formula & symmetry & theory & remark & result & measured \\
\hline
Ba$_{8}$Fe$_{7}$GaSi$_{4}$O$_{28}$ & P1 & r²SCAN+U & the magnetic order is undecided & largest atom-resolved magnetic moment 3.75 μ_B; volume magnetization μ$_{0M}$ 0.08 T; energy gain of the FM state over the most stable alternative spin configuration -113 meV per magnetic atom & - \\
KPo$_{4}$Te$_{3}$ & R-3m & r²SCAN+rVV10 & the magnetic order is undecided & largest atom-resolved magnetic moment 0.25 μ_B; volume magnetization μ$_{0M}$ 0.04 T; magnitude of the spin polarization at the Fermi level 88 %; energy gain of the FM state over the most stable alternative spin configuration 1 meV per magnetic atom & - \\
Sc4TiP5 & P63/mmc & DFT-r2SCAN & the magnetic order is undecided & largest atom-resolved magnetic moment 0.32 μ_B; volume magnetization μ$_{0M}$ 0.03 T; magnitude of the spin polarization at the Fermi level 5 %; energy gain of the FM state over the most stable alternative spin configuration -0.3 meV per magnetic atom & - \\
NbV2Si & Ama2 & DFT-r2SCAN & - & largest atom-resolved magnetic moment 0.37 μ_B; volume magnetization μ$_{0M}$ 0.19 T; magnitude of the spin polarization at the Fermi level 44 %; energy gain of the FM state over the most stable alternative spin configuration 4.3 meV per magnetic atom & - \\
Cr$_{3}$SnS$_{8}$ & R-3m & DFT-r2SCAN & the magnetic order is undecided & largest atom-resolved magnetic moment 2.49 μ_B; volume magnetization μ$_{0M}$ 0.31 T; magnitude of the spin polarization at the Fermi level 71 %; energy gain of the FM state over the most stable alternative spin configuration 1 meV per magnetic atom & - \\
DyZrSb & I4/mmm & DFT-r2SCAN & 4f moments left out; the magnetic order is undecided & largest atom-resolved magnetic moment 0.05 μ_B; volume magnetization μ$_{0M}$ 0.03 T; magnitude of the spin polarization at the Fermi level 11 %; energy gain of the FM state over the most stable alternative spin configuration 0.0 meV per magnetic atom & ordered moment 4.6 μB (powder, for Dy, 2 K, neutron diffraction) \\
NiIr$_{2}$O$_{6}$ & P4$_{2}$/mnm & DFT-r2SCAN & the magnetic order is undecided & largest atom-resolved magnetic moment 1.43 μ_B; volume magnetization μ$_{0M}$ 0.21 T; magnitude of the spin polarization at the Fermi level 55 %; energy gain of the FM state over the most stable alternative spin configuration 16 meV per magnetic atom & - \\
MgNi3O4 & Pm-3m & r²SCAN+U & - & largest atom-resolved magnetic moment 1.65 μ_B; volume magnetization μ$_{0M}$ 0.00 T; energy gain of the FM state over the most stable alternative spin configuration -119 meV per magnetic atom & - \\
Ti$_{5}$Fe$_{16}$Al$_{4}$Si$_{3}$ & Immm & DFT-r2SCAN & the magnetic order is undecided & largest atom-resolved magnetic moment 2.62 μ_B; volume magnetization μ$_{0M}$ 0.00 T; magnitude of the spin polarization at the Fermi level 0.00 %; energy gain of the FM state over the most stable alternative spin configuration -1 meV per magnetic atom & - \\
Ta$_{2}$MoO$_{6}$ & P4$_{2}$/mnm & DFT-r2SCAN & - & largest atom-resolved magnetic moment 1.13 μ_B; volume magnetization μ$_{0M}$ 0.00 T; energy gain of the FM state over the most stable alternative spin configuration -42 meV per magnetic atom & - \\
PbCoSiO4 & P63 & r²SCAN+U & the magnetic order is undecided & largest atom-resolved magnetic moment 2.51 μ_B; volume magnetization μ$_{0M}$ 0.00 T; energy gain of the FM state over the most stable alternative spin configuration -2 meV per magnetic atom & - \\
SnIrO$_{4}$ & Cmmm & DFT-r2SCAN & - & largest atom-resolved magnetic moment 0.42 μ_B; volume magnetization μ$_{0M}$ 0.00 T; energy gain of the FM state over the most stable alternative spin configuration -6 meV per magnetic atom & - \\
NiMn$_{5}$N$_{5}$ & P4/mmm & DFT-r2SCAN & - & largest atom-resolved magnetic moment 3.32 μ_B; volume magnetization μ$_{0M}$ 0.00 T; magnitude of the spin polarization at the Fermi level 0.00 %; energy gain of the FM state over the most stable alternative spin configuration -118 meV per magnetic atom & - \\
W$_{6}$O$_{15}$N & Pm & DFT-r2SCAN & - & largest atom-resolved magnetic moment 0.13 μ_B; volume magnetization μ$_{0M}$ 0.03 T; magnitude of the spin polarization at the Fermi level 7 %; energy gain of the FM state over the most stable alternative spin configuration 7 meV per magnetic atom & - \\
SrNi$_{2}$F$_{6}$ & P-31m & r²SCAN+U & the magnetic order is undecided & largest atom-resolved magnetic moment 1.75 μ_B; volume magnetization μ$_{0M}$ 0.37 T; energy gain of the FM state over the most stable alternative spin configuration 0.0 meV per magnetic atom & - \\
goethite (FeO(OH)) & Pnma & r²SCAN+rVV10 & - & largest atom-resolved magnetic moment 3.75 μ_B; volume magnetization μ$_{0M}$ 0.00 T; energy gain of the FM state over the most stable alternative spin configuration -261 meV per magnetic atom & ordered moment 4 μB (α (goethite), for Fe), saturation magnetisation 0.0025 T (goethite, weak parasitic ferromagnetism, approximate) \\